DFT results

When hexagonal Co1 Ni1 Si1 in P63/mmc, hexagonal is calculated with DFT-PBEsol, the theoretical band gap is 0.0 eV.
We ran PET-OMat-S+D3(BJ) (machine-learned potential) on Sr3GeO in Pnma (+1.2% uniaxial strain along [010]) and found that its strain-induced change in total energy is 0.818 meV per atom and its uniaxial stress (tension positive) is 0.855 GPa.
When cubic potassium niobate (ε_[001] = +2%, uniaxial) is calculated with AK13, the theoretical lowest direct bandgap is 2.522 eV.
In experiments on C4H6I2N2Zn (Cmcm) at ambient pressure, the volume is 17.37 Å³/atom (220 K, diffraction). We ran rVV10 on orthorhombic C4H6I2N2Zn in Cmcm, orthorhombic (at 1 GPa) and found that its mean atomic volume is 16 Å^3/atom.
We ran DFT-PBEsol on ScU3Cu8Si8 in I4mm (+4.5% biaxial strain in the (001) plane) and found that its magnetization M is 0.3 Bohr magnetons per atom.
Measurements on ZrNiSn (F-43m) find a volume of 18.91 Å³/atom (diffraction). When orthorhombic ZrNiSn (zirconium nickel tin) in Cmcm, orthorhombic is calculated with r2SCAN+D3(BJ), the mean atomic volume is 18 Å^3/atom.
When tetragonal Al5 Ir1 Ni3 Pt1 in P4mm, tetragonal (under biaxial strain of +2.4% in the (001) plane) is calculated with DFT-HSE06, the DOS within ~0.2 eV of EF is 0.214 states/eV per atom.
When orthorhombic Ir3 Pd3 Sc1 Y5 in Imm2, orthorhombic is calculated with r2SCAN+SOC, the mean atomic volume is 20 Å^3/atom.
We ran sX-LDA on trigonal As3 Bi1 Ca3 Mg6 Sb2 in P31m, trigonal and found that its theoretical lowest direct bandgap is 1.082 eV and its harmonic average of the effective mass of holes over crystal directions is 0.254 m_e.
We ran LDA (VWN) on orthorhombic Co5 Cu2 Ru1 in Immm, orthorhombic (shear strain of +1.5% between the [001] and [100] directions) and found that its DOS within ~0.2 eV of EF is 1.399 states/eV per atom, its spin polarization around the Fermi energy is -44.03 % and its maximum local spin moment is 1.490 μ_B.
When monoclinic Fe1 Ni2 Pd1 Pt4 in Pm, monoclinic is calculated with SevenNet-0 (machine-learned potential), the min. optical phonon freq. at Γ (imag. as negative) is 47.60 cm^-1.
We ran evGW0@PBEsol on InTeCl in C2/m (remark: doubtful: the cells may differ in a second way, such as a distortion that only some of them made, so their differences needn't come from the stated change) and found that its theoretical band gap is 2.4 eV.